Calculated properties

As measured, Mn2RuGa (C1b, F-43m) has a saturation moment per atom of 0.1 μB (cubic film).
Task: estimate the r2SCAN result for Mn₂RuGa intermetallic [P4/mmm] (at 2 GPa).
Answer: magnetic moment per atom 0.00 Bohr magnetons per atom

Task: estimate the SevenNet-0 (machine-learned potential) result for Ta2Cr [I4/mmm] (remark: doubtful: it relaxed to a cell whose proportions differ from the given one's by over 8%).
Answer: bulk modulus K 210 GPa

Task: estimate the PBEsol+U result for InFeGaF6 [C2] (spins up-down-up-down).
Answer: magnetic moment per atom 0.00 Bohr magnetons per atom

Q: What does PBEsol give for Pd3Cu7 [C2/m] (-1.2% uniaxial strain along [001])?
A: The calculated band gap Eg is 0.00 eV.

Q: What does LDA give for the hafnium tin selenide HfSn₄Se₁₀ [P-3m1]?
A: The me* is 0.43 m₀.

Task: estimate the HSE06 result for Y₂Cu₂In intermetallic [P4/mbm] (+2.4% uniaxial strain along [110]) (remark: doubtful).
Answer: strain energy Es 2.476 meV per atom

Q: What does MACE-MPA-0 (machine-learned potential) give for the strontium nickel oxide Sr₃NiO₄ [R-3c]?
A: The Voigt–Reuss–Hill shear modulus is 43.31 GPa, the VRH-averaged elastic modulus E is 110.9 GPa, the stiffness matrix element C11 is 151.2 GPa, the stiffness matrix element C12 is 60.69 GPa, the stiffness matrix element C13 is 50.63 GPa and the stiffness matrix element C33 is 134.8 GPa.

Q: What does PBEsol give for Sn3HfO8 [C222] (on the lattice of Sn3GeO8)?
A: The calculated minimum vertical band gap is 3.013 eV.

Task: estimate the HSE06 result for PSeO [I4/mmm].
Answer: N(E) within ~0.2 eV of EF 0.074 states/eV per atom

Q: What does r2SCAN give for Au₂ZnSiS₂Te₂ [C2]?
A: The D_calc is 6.785 g/cc, the mean NN distance is 2.326 Å, the a is 13.68 Å, the lattice constant b is 5.944 Å, the lattice parameter β (conventional cell) is 110.9 degrees and the mean distance between the gold site and the 4 closest atoms is 2.825 Å.

Q: What does r²SCAN-L give for Ti₇CoCu₈ intermetallic [Pmm2]?
A: The N(E) within ~0.4 eV of EF is 0.669 states/eV per atom.

Q: What does PBEsol+DMFT give for Co2FePd [P4/nmm]?
A: The long-time d-shell moment in the paramagnet (maximum over sites) is 2.284 μB and the largest equal-time local magnetic moment of any d shell is 2.609 μB.

In the lab, Fe0.3Ni0.7 (alloy, Fm-3m) shows a saturation moment per atom of 1.26 μB (magnetisation).
Q: What does r2SCAN give for Fe3Ni7 [C2/m]?
A: The magnetic moment per atom is 1.41 Bohr magnetons per atom.

When unstrained Bi2Se3 (Pnma) is measured, the volume is 28.11 Å³/atom (diffraction).
Task: estimate the MACE-MPA-0 (machine-learned potential) result for orthorhombic bismuth triselenide (-1.5% biaxial strain in the (001) plane).
Answer: V/N 29.5 Å³ per atom

Task: estimate the rev-vdW-DF2 result for PbC2O4 [C2/c].
Answer: me* 2.53 m₀

Task: estimate the vdW-DF-cx result for lithium aluminum selenide [R3m].
Answer: me* 0.18 m₀

In the lab, unstrained UFe3B2 (CeCo3B2 type, P6/mmm) shows a = 5.051, c = 2.997 Å.
Q: What does r2SCAN give for UFe3B2 [P6/mmm] (+1.5% biaxial strain in the (0001) plane)?
A: The a is 5.147 Å, the cell length c is 2.782 Å, the D_calc is 11.11 g/cc, the mean NN distance is 2.160 Å, the d_min(B–first shell) is 2.035 Å and the largest B–ligand distance in the first coordination shell is 2.035 Å.

Measurements on Cs2NaYbCl6 (Fm-3m) find an optical gap of 4.12 eV (nanostructure, UV-vis absorption).
Q: What does rSCAN give for double perovskite Cs₂NaYbCl₆ (-1.2% biaxial strain in the (001) plane) (remark: 4f levels left out)?
A: The calculated band gap Eg is 5.96 eV.

Task: estimate the r²SCAN+rVV10 result for the molybdenum chromium indium boride MoCr₂InB₄ [Pmmm].
Answer: ΔEf -0.22 eV per atom

Task: estimate the sX-LDA result for C₄H₄Cl₂ [P-1] (at 3 GPa).
Answer: calculated band gap Eg 2.82 eV

Task: estimate the PET-OMAD-S+D3(BJ) (machine-learned potential) result for SnBr₂I₂ [C2/c] (at 1 GPa).
Answer: V/N 33.1 Å³ per atom

Task: estimate the r2SCAN result for the barium titanium niobium oxide Ba₂TiNbO₆ [P4/mmm].
Answer: calculated band gap Eg 0.00 eV

Q: What does PBEsol give for Mg2Hg2STe3 [R3m]?
A: The V/N is 31.4 Å³ per atom.

Task: estimate the r2SCAN result for Fe3Sn4 [C2/m] (at 4.5 GPa).
Answer: V/N 18.2 Å³ per atom